DFT results

| Compound | Symmetry | System | Theory | Remark | Result | experiment |
|---|---|---|---|---|---|---|
| Mo2Pt4NiSi5 | Pm | - | PET-OMat-S (machine-learned potential) | - | volume 14.9 Å³/atom | - |
| MoSi₂C₃ | P3m1 | - | rVV10 | - | density of states within about 0.4 eV of the Fermi level 0.357 states/eV per atom | - |
| KF | Fm-3m | +1.5% uniaxial strain along [111] | DFT-LDA | - | energy relative to the unstrained cell 0.155 meV/atom; uniaxial stress, positive in tension 0.577 GPa | - |
| Ga₄AlP₂As₃ | I4̄m2 | - | HSEsol | - | calculated band gap 1.98 eV | - |
| Zn2HfSnO6 | R3 | at 16 GPa | DFT (PBEsol) | - | lattice constant a 5.173 Å; lattice constant c 13.68 Å; density 8.234 g/cm³; mean distance to the nearest neighbour 1.961 Å; shortest distance from Zn to its first shell of neighbours 1.948 Å; longest distance from Zn to its first shell of neighbours 1.954 Å | - |
| LaNi₃Pb₂ intermetallic | P6/mmm | under 1.5 GPa pressure | DFT (PBEsol) | - | calculated band gap 0.00 eV | - |
| Zn₂CdGa₂GeO₈ | Cm | - | DFT (PBE) | - | shortest distance from Ga to its first shell of neighbours 1.866 Å; longest distance from Ga to its first shell of neighbours 2.085 Å | - |
| SnSi₄Ge₅ | I4̄ | +1% [001] uniaxial strain | optB86b-vdW | - | hole mass (harmonic mean over directions) 0.120 m_e | - |
| cubic Li₃Sb | - | - | DFT (PBE) | - | static dielectric constant 22.7 | - |
| KSrZrNbO₆ | P4₂/mmc | - | DFT-LDA | doubtful: it includes the strain energy of another functional's geometry | energy relative to the F-43m order 8.413 meV/atom | - |
| TaTiMo₂ intermetallic | P2/m | - | DFT (PBE) | without LO-TO splitting | highest zone-center phonon 264 cm-1 | - |
| GeBi₂Se₂Te₂ | Imm2 | - | DFT (r2SCAN) | - | volume 32.1 Å³/atom | - |
| CdHgSeTe | R3m | - | MACE-MPA-0 (machine-learned potential) | without LO-TO splitting | highest zone-center phonon 141 cm-1 | - |
| La | Im3̄m | - | DFT (PBEsol) | - | calculated band gap 0.00 eV | band gap = 0 eV (γ, metallic, no gap) |
| gallium arsenide GaAs | P6₃/mmc | - | DFT (PBE) | - | formation energy 0.00 eV/atom | GaAs (zincblende, F-43m): formation enthalpy = -74.1 kJ/mol (298.15 K) |
| bismuth selenide Bi₃Se₄ | R3̄m | +0.8% [11̄00] uniaxial strain | PBE+D3(BJ) | - | volume 28.3 Å³/atom | unstrained Bi3Se4 (R-3m): volume = 29.67 Å³/atom (diffraction) |
| Ni₃Si₅Sb | P3m1 | - | SevenNet-0 (machine-learned potential) | - | elastic constant C44 17.67 GPa | - |
| titanium ruthenium oxide TiRuO₄ | P4̄2₁m | - | DFT (PBE) | - | formation energy -1.97 eV/atom | - |
| cubic CdS | F4̄3m | - | GW (G0W0 from LDA) | - | calculated band gap 2.01 eV | band gap = 2.4 eV (zincblende, 300 K, direct) |
| strontium calcium ruthenium oxide SrCaRu₂O₆ | Imm2 | - | DFT (PBEsol) | - | magnetic moment 0.36 μB/atom | - |
| potassium copper arsenide K₂CuAs | Cmcm | under 4.5 GPa pressure | DFT (PBE) | doubtful | hole mass (harmonic mean over directions) 2.557 m_e | - |
| cesium platinum gold fluoride Cs₂PtAuF₆ | Fm3̄m | - | DFT (PBE) | - | volume 19.6 Å³/atom | - |
| Mn₂TeSe | R3̄m | [112̄0], [0001] shear strain component = +3% | DFT (PBEsol) | - | calculated band gap 0.00 eV | Mn2TeSe (alloy, P63mc): band gap = 2.7 eV (film, UV-visible optical transmission) |
| PdPtNi₂ intermetallic | P2/m | - | EAM (force field) | without LO-TO splitting | highest zone-center phonon 272 cm-1 | - |